First-principles data

## C3Mo2SiZr2 (space group P63mc, hexagonal)
r2SCAN+rVV10 results
electronic density of states near the Fermi level (within about 0.4 eV): 0.360 states/eV per atom

## C3NbTaV (space group P3m1, trigonal)
rSCAN results
electronic density of states near the Fermi level (within about 0.4 eV): 0.422 states/eV per atom

## CdMg2O4Zn (space group P4/mmm, tetragonal), under biaxial strain of -0.5% in the (100) plane
PW91 results
remark: without LO-TO splitting
ω_max(Γ): 559 cm^-1

## CHfN4Zr4 (space group R3m, rhombohedral)
r2SCAN results
cell volume per atom: 12 Å^3/atom

## CTa (space group Fm-3m, cubic), in the VC lattice
PBE results
calculated E_g: 0.0 eV

## AgAlC2Mn6 (space group P4/mmm, tetragonal)
PET-OMat-S (machine-learned potential) results
cell volume per atom: 12 Å^3/atom

## ordered Sn0.5Si2.5C (space group Cm, monoclinic)
GFN1-xTB (tight binding) results
cell volume per atom: 17 Å^3/atom

## NiSbSe4 (space group P2/m), +2.25% biaxial strain in the (001) plane, other dimensions held
PBEsol results
electronic density of states near the Fermi level (within about 0.2 eV): 0.489 states/eV per atom
ΔE vs. the undeformed cell: 7.564 meV/atom
direction-averaged in-plane stress σ_ip (positive for tension): 2.533 GPa

## Al4Ge4LuSr (space group P2/m, monoclinic), under biaxial strain of +0.8% in the (001) plane
WC results
electronic density of states near the Fermi level (within about 0.2 eV): 0.216 states/eV per atom

## NbSSe, 2D sheet
PBE results
remark: doubtful
workfunction: 5.8 eV

## FeO6RuSc2 (space group R3, rhombohedral)
PET-OMat-S (machine-learned potential) results
K_0: 178 GPa

## BaO6SrTiZr (space group Pmm2, orthorhombic), -1.5% [001] uniaxial strain
vdW-DF-C09 results
ΔE vs. the undeformed cell: 2.228 meV/atom
axial stress under uniaxial loading (tensile positive): -3.565 GPa

## PtSbY (space group F-43m, cubic), under biaxial strain of +1% in the (001) plane
r2SCAN+SOC results
calculated E_g: 0.1 eV
observed: unstrained PtSbY (F-43m): band gap = 0.16 eV (high-temperature resistivity)

## Co6TiSi2 (space group P-6), at 9 GPa
PBEsol results
electronic density of states near the Fermi level (within about 0.2 eV): 1.034 states/eV per atom

## AuCu3Sn4 (space group P2/m)
SCAN results
electronic density of states near the Fermi level (within about 0.2 eV): 0.324 states/eV per atom

## ordered InSb0.75P0.25 (space group P-43m, cubic), +1.5% [110] uniaxial strain
PBEsol results
ΔE vs. the undeformed cell: 1.295 meV/atom
axial stress under uniaxial loading (tensile positive): 0.873 GPa